First-principles data

Formula & Symmetry & System & Theory & Remark & Theoretical bandgap energy [eV] & measured \\
\hline
Sr$_2$MgZnN & P4/mmm & - & HSE06 hybrid DFT & - & 0.0 & - \\
CuCrTe2 & R-3m & - & r2SCAN meta-GGA & - & 0.0 & - \\
CdTiGa$_2$ & P4/mmm & - & DFT-LDA & - & 0.0 & - \\
2H-YCuO2 & P63/mmc & - & HSE06 hybrid DFT & - & 4.0 & YCuO2 (phase not stated): optical gap = 3.5 eV \\
MnP-type PdSn & - & - & HSE06 hybrid DFT & - & 0.0 & band gap = 0 eV (B31, a metal, no gap) \\
ordered Fe$_3$Al$_{0.5}$Ga$_{0.5}$ & Pmmn & 2/2 superlattice & HSE06 hybrid DFT & - & 0.0 & - \\
WRu$_3$Al$_2$ & Cmmm & - & MS-B86bl & - & 0.0 & - \\
scheelite-type barium tungstate & I4$_1$/a & - & TASK & - & 5.8 & - \\
MgSnPAs & Cc & - & HSEsol & - & 1.6 & - \\
lime (calcium oxide) & - & - & r2SCAN meta-GGA & - & 4.2 & band gap = 7.0 eV \\
ZnHg$_2$TeSe$_2$ & Cmc2$_1$ & - & evGW0@r2SCAN & - & 0.5 & - \\
Li2AgAuP4 & P1 & 2 + 2 superlattice & CAM-B3LYP & doubtful: the step to a band edge, which was taken from another method's bands, may not hold here & 3.0 & - \\
Ta$_2$Ti$_2$WRu$_3$ & P4/mmm & 4/4 superlattice & HISS+SOC & - & 0.0 & - \\
Zn$_2$GaMg & C2/m & - & HSE06 hybrid DFT & - & 0.0 & - \\
TiTaBi & P4/nmm & - & HSE06 hybrid DFT & - & 0.0 & - \\
Cr2Ru3Rh3Zn4 & Pmmm & 1 + 1 superlattice & r2SCAN meta-GGA & - & 0.0 & - \\